DFT results

## (110)-oriented HfZrBi surface (I4mm, No. 107), 7.9 Å thick film
GGA-PBEsol results
calculated band gap: 0.0 eV

## NaTiS2 (sodium titanium disulfide), film, in (11-20) orientation,, roughly 10 Å in thickness, outermost Na sites occupied by Ag
HSE12 results
calculated band gap: 0.0 eV

## RbKCdO2 (I4mm), (110) surface, 8.5 Å film
GGA-PBEsol results
calculated band gap: 1.9 eV

## (100)-oriented Ta5Ru surface (C2/m, No. 12), 4.8 Å thick film
r²SCAN results
calculated band gap: 0.0 eV

## RuNi2Cu2Al5, film, in (110) orientation,, film thickness ~8 Å, plane indexed on the ordered lattice, Pt replacing the outermost Al atoms
BEEF-vdW results
calculated band gap: 0.0 eV

## hexagonal boron nitride
evGW0@r2SCAN results
calculated band gap: 6.3 eV
experiment: band gap = 6.4 eV (hexagonal, approximate)

## Hf3N4 (hafnium(IV) nitride) (Pnma, No. 62)
HISS+SOC results
calculated band gap: 2.4 eV
experiment: Hf3N4 (I-43d): band gap = 1.8 eV (at an unstated temperature, by x-ray absorption and emission)

## CaZnCl4 (I41/a)
GGA-PBEsol results
calculated band gap: 4.4 eV

## IrRh2Ni2Al5 (R3m), (11-20) surface, 8.3 Å film
HSE results
calculated band gap: 0.0 eV

## (110)-oriented Hf2Nb2CN3 surface (P2/m, No. 10), 5.3 Å thick film
HISS results
calculated band gap: 0.0 eV

## cohenite (iron carbide)
HSE results
calculated band gap: 0.0 eV
experiment: band gap = 0 eV (a metal, no gap)

## HgZn2S3 (P21), (110) surface, 7.6 Å film
HSE results
calculated band gap: 2.8 eV

## Sr3Al2Ge2 (Immm), (010) surface, 9.6 Å film
HSE results
calculated band gap: 0.0 eV

## TaIrRh (P63/mmc), (10-10) surface, 3.8 Å film
HSE results
calculated band gap: 0.0 eV

## (010)-oriented MgCd2STe2 surface (Cm, No. 8), 8.8 Å thick film
HSE results
calculated band gap: 2.7 eV

## δ-Ni2Al3 (P-3m1, No. 164)
HSE results
calculated band gap: 0.0 eV